Simulation summary

compound  space group  case  observed  functional  remark  theoretical band gap [eV]
orthorhombic SrCaH4(010) surface  Pmc2_1  d_slab = 20.8 Å  -  SCAN  -  3.29
Si4H  -  2D sheet, H → Br in the outermost H layer  -  HSE06@PBE  -  1.50
IrAsI  -  2D sheet  -  LDA  -  0.00
monoclinic NaHS (sodium sulfhydrate)  P2_1/m  (110) surface plane, d_slab = 8.7 Å  -  HSE06  -  4.25
tetragonal GaPO4 (gallium(III) phosphate)  I-4  -  GaPO4 (P3121): band gap = 7.1 eV  HSE06  -  6.76
monoclinic WSnTe3Se  C2/m  -  -  optB88-vdW  -  0.00
monoclinic lithium zirconium oxide  C2/c  -  smallest direct gap = 5.5 eV (powder, UV-vis diffuse reflectance)  HSE06  -  5.51
hexagonal cadmium(II) telluride(11-20) surface  -  d_slab = 11.5 Å  CdTe (P63mc): band gap = 1.47 eV (film, UV-Vis absorption)  PBEsol  -  1.51
rhombohedral InGa2Al2Sb5(11-20) surface  R3m  d_slab = 6.6 Å  -  PBE  -  0.00
orthorhombic Ta2WMo  Immm  -  -  PBEsol  -  0.00
Al8Te2Se3S3  Cm  -  -  r2SCAN+D3(BJ)  -  1.45
rutile-type vanadium difluoride  -  -  -  HSE06  -  3.11
diamond cubic elemental silicon(110) surface  Fd-3m  H-capped slab of thickness 13.6 Å  bulk Si (crystalline, Fd-3m): band gap = 1.1 eV  HSE06  -  1.59
monoclinic MgBe3O4  Cm  -  -  PBEsol+D3(BJ)  -  5.30
hexagonal KHgAs  P6_3/mmc  -  band gap = 0.14 eV (single crystal, thermal activation fit of resistivity)  HSEsol  -  0.00
Sn2GeSiC2N8  Pm  -  -  PBE0@PBE  -  2.84
monoclinic Hf2ZrSe6  C2/m  2D sheet, 2-layer  -  PBE+D3(BJ)  -  0.34
TiCo2Mn  Fm-3m  -  -  r2SCAN  doubtful  0.00
CsHgBr3  P63/mmc  -  CsHgBr3 (trigonal noncentrosymmetric, P32): band gap = 3.0 eV (powder, UV-vis diffuse reflectance)  r2SCAN0  -  3.75
Cu3Si (tricopper silicide)  -  slab model of the (100) surface, ~7 Å thick, outermost Cu replaced by Zn  -  PBE  -  0.00
orthorhombic Cd3Se2Te(110) surface  Cmc2_1  d_slab = 4.3 Å  -  HSE06@PBE  -  2.92
monoclinic Sc3Al2N5(100) surface  C2/m  d_slab = 13.2 Å  -  PBE  -  0.93
monoclinic Mg2Cd2Zn2SO5  Cm  -  -  HSE06@PBE  -  1.12
monoclinic In2Sb2Se3Te3  Cm  2D sheet, 2-layer  -  HSE06@PBE  -  0.73
monoclinic BiSb3Se6  Cm  -  -  HSE06  doubtful: the step to a band edge, which was taken from another method's bands, may not hold here  0.00
monoclinic Sn2GeSi21  Cm  -  -  PBEsol  -  0.15
Cs3V2CrF12  Amm2  -  -  PBEsol  -  0.00
trigonal InGaN2(11-20) surface  P3m1  d_slab = 6.6 Å  In0.5Ga0.5N (alloy, wurtzite, P63mc): band gap = 1.75 eV (film, 295 K, optical absorption)  HSE06@PBE  -  1.85
Mg5ZnO6  -  slab model of the (100) surface, approximately 13 Å thick  -  HSE06@PBE  -  4.92
clinopyroxene magnesium metagermanate  -  -  MgGeO3 (Pbca): optical gap = 5.68 eV (polycrystal, 295 K, diffuse reflectance)  HSE06@PBE  -  4.52
trigonal InGaAlAs3  P3m1  -  -  PBEsol+D3  -  0.19
rhombohedral SnBiSbTe4  R3m  2D sheet, 2-layer  -  r2SCAN+rVV10  -  0.67